First-principles data

compound; space group; system; functional; volume [Å³ per atom]; measured
SO3; P21/c; +3% biaxial strain in the (001) plane; rev-vdW-DF2; 13.7; unstrained SO3 (P21/c): volume 13.78 Å³/atom (diffraction)
MgIrRhAl; F-43m; +3% biaxial strain in the (001) plane; DFT (PBEsol); 14.3; -